When zinc-blende beryllium sulfide (space group F-43m) is calculated with PBEsol, the lattice constant a is 4.837 Å, the density is 2.411 g/cm³, the mean distance to the nearest neighbour is 2.094 Å, the shortest distance from S to its first shell of neighbours is 2.094 Å and the longest distance from S to its first shell of neighbours is 2.094 Å. Experiment gives BeS (F-43m) a = 4.87 Å (ZnS type) and a density of 2.36 g/cm³ (ZnS type).
When AuGa2 (space group Fm-3m) is calculated with PBEsol, the lattice constant a is 6.086 Å, the density is 9.914 g/cm³, the mean distance to the nearest neighbour is 2.635 Å, the shortest distance from Ga to its first shell of neighbours is 2.635 Å and the longest distance from Ga to its first shell of neighbours is 2.635 Å. Measurements on it find a = 6.075 Å (fluorite type).
When c-boron phosphide (under 4 GPa pressure) is calculated with PBEsol, the lattice constant a is 4.487 Å, the density is 3.072 g/cm³, the mean distance to the nearest neighbour is 1.943 Å, the shortest distance from P to its first shell of neighbours is 1.943 Å, the longest distance from P to its first shell of neighbours is 1.943 Å and the change in volume is -2.240 %. As measured, BP (sphalerite, F-43m) at ambient pressure has a = 4.538 Å (298 K, low-temperature form) and a density of 2.9 g/cm³ (low-temperature form).
When MgZn2SSe2 (space group I-4m2) is calculated with PBEsol, the lattice constant a is 3.974 Å, the lattice constant c is 17.05 Å, the density is 4.254 g/cm³ and the mean distance to the nearest neighbour is 2.414 Å.
When epsilon-titanium hydride (space group I4/mmm) (under 12 GPa pressure) is calculated with PBEsol, the lattice constant a is 3.126 Å, the lattice constant c is 3.982 Å, the density is 4.258 g/cm³, the mean distance to the nearest neighbour is 1.853 Å, the shortest distance from H to its first shell of neighbours is 1.853 Å and the longest distance from H to its first shell of neighbours is 2.210 Å. When TiH2 (face-centred tetragonal, I4/mmm) at ambient pressure is measured, the density is 3.91 g/cm³. When TiH2 (ε, face-centred tetragonal, I4/mmm) at ambient pressure is measured, a = 4.44 Å (face-centred tetragonal cell, cathodically formed hydride layer).
When rock-salt lead telluride is calculated with PBEsol, the lattice constant a is 6.442 Å, the density is 8.317 g/cm³ and the mean distance to the nearest neighbour is 3.221 Å. When it is measured, a = 6.44 Å (NaCl type (B1)) and the density is 8.164 g/cm³ (altaite, 293 K).
We ran PBEsol on KLaS2 (potassium lanthanum sulfide) (space group R-3m) (under 3 GPa pressure) and found that its lattice constant a is 4.173 Å, its lattice constant c is 21.01 Å, its density is 3.806 g/cm³, its mean distance to the nearest neighbour is 2.915 Å, its shortest distance from K to its first shell of neighbours is 3.125 Å and its longest distance from K to its first shell of neighbours is 3.125 Å. Measurements on KLaS2 (α-NaFeO2 type, R-3m) at ambient pressure find a = 4.264 Å (X-ray diffraction).
When LiBaAs (space group P-6m2) (at 1.5 GPa) is calculated with PBEsol, the lattice constant a is 4.447 Å, the lattice constant c is 4.470 Å, the density is 4.755 g/cm³, the mean distance to the nearest neighbour is 2.846 Å, the shortest distance from As to its first shell of neighbours is 2.567 Å and the longest distance from As to its first shell of neighbours is 2.567 Å.
We ran PBEsol on ordered Ga0.5Al0.5As (space group P3m1) and found that its lattice constant a is 4.001 Å, its lattice constant c is 6.585 Å, its density is 4.485 g/cm³ and its mean distance to the nearest neighbour is 2.454 Å.
We ran PBEsol on chalcopyrite lithium gallium telluride (space group I-42d) (under 2 GPa pressure) and found that its lattice constant a is 6.173 Å, its lattice constant c is 11.61 Å, its density is 4.981 g/cm³, its mean distance to the nearest neighbour is 2.608 Å, its shortest distance from Te to its first shell of neighbours is 2.595 Å and its longest distance from Te to its first shell of neighbours is 2.647 Å. In the lab, LiGaTe2 (chalcopyrite, I-42d) at ambient pressure shows a = 6.338, c = 11.701 Å (300 K, powder XRD).
We ran PBEsol on YPtSb (space group F-43m) and found that its lattice constant a is 6.529 Å, its density is 9.685 g/cm³, its mean distance to the nearest neighbour is 2.827 Å, its shortest distance from Y to its first shell of neighbours is 2.827 Å and its longest distance from Y to its first shell of neighbours is 2.827 Å. In the lab, it shows a = 6.516 Å (diffraction).
When Hf2Ge (hafnium germanide) (space group I4/mcm) (under 3 GPa pressure) is calculated with PBEsol, the lattice constant a is 6.501 Å, the lattice constant c is 5.227 Å, the density is 12.92 g/cm³, the mean distance to the nearest neighbour is 2.726 Å, the shortest distance from Hf to its first shell of neighbours is 2.783 Å and the longest distance from Hf to its first shell of neighbours is 3.475 Å. Measurements on Hf2Ge (I4/mcm) at ambient pressure find a = 6.596, c = 5.291 Å (polycrystal, X-ray powder diffraction).
We ran PBEsol on AlB2N3 (space group I-4m2) ((001)-plane biaxial strain: -0.8%) and found that its lattice constant a is 2.686 Å, its lattice constant c is 11.97 Å, its density is 3.486 g/cm³, its mean distance to the nearest neighbour is 1.639 Å, its shortest distance from B to its first shell of neighbours is 1.599 Å and its longest distance from B to its first shell of neighbours is 1.610 Å.
When alpha-Ti (space group P63/mmc) (-3.6% biaxial strain in the (0001) plane) is calculated with PBEsol, the lattice constant a is 2.798 Å, the lattice constant c is 4.736 Å, the density is 4.953 g/cm³, the mean distance to the nearest neighbour is 2.798 Å, the shortest distance from Ti to its first shell of neighbours is 2.798 Å and the longest distance from Ti to its first shell of neighbours is 2.866 Å. Experimentally, unstrained Ti (P63/mmc) has a density of 4.5 g/cm³ (298 K). Experimentally, unstrained Ti (hcp, P63/mmc) has a = 2.95, c = 4.69 Å (293 K, derived from rounded cell volume and c/a).
When antifluorite magnesium stannide (space group Fm-3m) (under 1 GPa pressure) is calculated with PBEsol, the lattice constant a is 6.697 Å, the density is 3.700 g/cm³, the mean distance to the nearest neighbour is 2.900 Å, the shortest distance from Sn to its first shell of neighbours is 2.900 Å, the longest distance from Sn to its first shell of neighbours is 2.900 Å and the change in volume is -2.178 %. When Mg2Sn (antifluorite, Fm-3m) at ambient pressure is measured, the density is 3.59 g/cm³. When Mg2Sn (fluorite type, Fm-3m) at ambient pressure is measured, a = 6.77 Å.
We ran PBEsol on zinc-blende InP (space group F-43m) and found that its lattice constant a is 5.873 Å, its density is 4.780 g/cm³, its mean distance to the nearest neighbour is 2.543 Å and its mean distance from In to its 4 nearest neighbours is 2.543 Å. In experiments on it, a = 5.869 Å (zincblende, table headed low temperature) and the density is 4787 kg/m³, or 4.787 g/cm³ (cubic -43m).
We ran PBEsol on gallium-I and found that its lattice constant a is 4.524 Å, its lattice constant b is 7.576 Å, its lattice constant c is 4.446 Å, its density is 6.078 g/cm³ and its mean distance to the nearest neighbour is 2.477 Å. When it is measured, a = 4.52 Å (A11, 293 K, on the paper's own axes) and the density is 5.9 g/cm³ (α).
When alpha-calcium (under 6 GPa pressure) is calculated with PBEsol, the lattice constant a is 5.042 Å, the density is 2.077 g/cm³, the mean distance to the nearest neighbour is 3.565 Å, the shortest distance from Ca to its first shell of neighbours is 3.565 Å, the longest distance from Ca to its first shell of neighbours is 3.565 Å and the change in volume is -21.09 %. When Ca (Fm-3m) at ambient pressure is measured, a = 5.58 Å. When Ca (fc cubic, Fm-3m) at ambient pressure is measured, the density is 1.55 g/cm³ (293 K).
When antifluorite magnesium silicide is calculated with PBEsol, the lattice constant a is 6.321 Å, the density is 2.017 g/cm³, the mean distance to the nearest neighbour is 2.737 Å, the shortest distance from Mg to its first shell of neighbours is 2.737 Å and the longest distance from Mg to its first shell of neighbours is 2.737 Å. Measurements on Mg2Si (Fm-3m) find a = 6.338 Å and a density of 1.99 g/cm³ (cubic, 298 K).
We ran PBEsol on CaAl2Ge2 (space group P-3m1) and found that its lattice constant a is 4.166 Å, its lattice constant c is 7.031 Å, its density is 3.761 g/cm³ and its mean distance to the nearest neighbour is 2.629 Å. In experiments on it, a = 4.175, c = 7.173 Å (powder, X-ray diffraction).
We ran PBEsol on Sr2ZnN2 (space group I4/mmm) and found that its lattice constant a is 3.827 Å, its lattice constant c is 12.71 Å, its density is 4.793 g/cm³, its mean distance to the nearest neighbour is 2.101 Å and its mean distance from Sr to its 5 nearest neighbours is 2.674 Å. When it is measured, a = 3.857, c = 12.935 Å (diffraction).
When MoP (molybdenum phosphide) (space group P-6m2) (under 4 GPa pressure) is calculated with PBEsol, the lattice constant a is 3.187 Å, the lattice constant c is 3.164 Å, the density is 7.575 g/cm³, the mean distance to the nearest neighbour is 2.426 Å, the shortest distance from Mo to its first shell of neighbours is 2.426 Å and the longest distance from Mo to its first shell of neighbours is 2.426 Å. When MoP (WC type, P-6m2) at ambient pressure is measured, a = 3.223, c = 3.191 Å. When MoP (hexagonal, P-6m2) at ambient pressure is measured, the density is 7.34 g/cm³ (298 K).
We ran PBEsol on OsO2 (osmium dioxide) (space group P42/mnm) ((110)-plane biaxial strain: -4.5%) and found that its lattice constant a is 4.416 Å, its lattice constant c is 3.038 Å, its density is 12.49 g/cm³, its mean distance to the nearest neighbour is 1.898 Å, its shortest distance from Os to its first shell of neighbours is 1.854 Å and its longest distance from Os to its first shell of neighbours is 1.983 Å. When unstrained OsO2 (tetragonal, P42/mnm) is measured, a = 4.51, c = 3.19 Å and the density is 11.4 g/cm³ (298 K).
When Al2BP3 (space group P3m1) ((0001)-plane biaxial strain: -0.8%) is calculated with PBEsol, the lattice constant a is 3.606 Å, the lattice constant c is 9.168 Å, the density is 2.537 g/cm³, the mean distance to the nearest neighbour is 2.160 Å, the shortest distance from B to its first shell of neighbours is 1.966 Å and the longest distance from B to its first shell of neighbours is 2.166 Å.